Computed values

MACE-MPA-0 (machine-learned potential) predicts that V₁₅Co intermetallic (space group Cmmm, orthorhombic) has a bulk modulus of 192 GPa. Experimentally, V0.9375Co0.0625 (alloy, Im-3m) has a bulk modulus of 173 GPa (ultrasonic pulse-echo).

DFT (r2SCAN) predicts that Pt₈Ag intermetallic (space group P-31m, trigonal) has a lattice constant a of 4.839 Å, a lattice constant c of 6.847 Å, a density of 19.95 g/cm³, a mean distance to the nearest neighbour of 2.789 Å and a shortest distance between two atoms of 2.788 Å.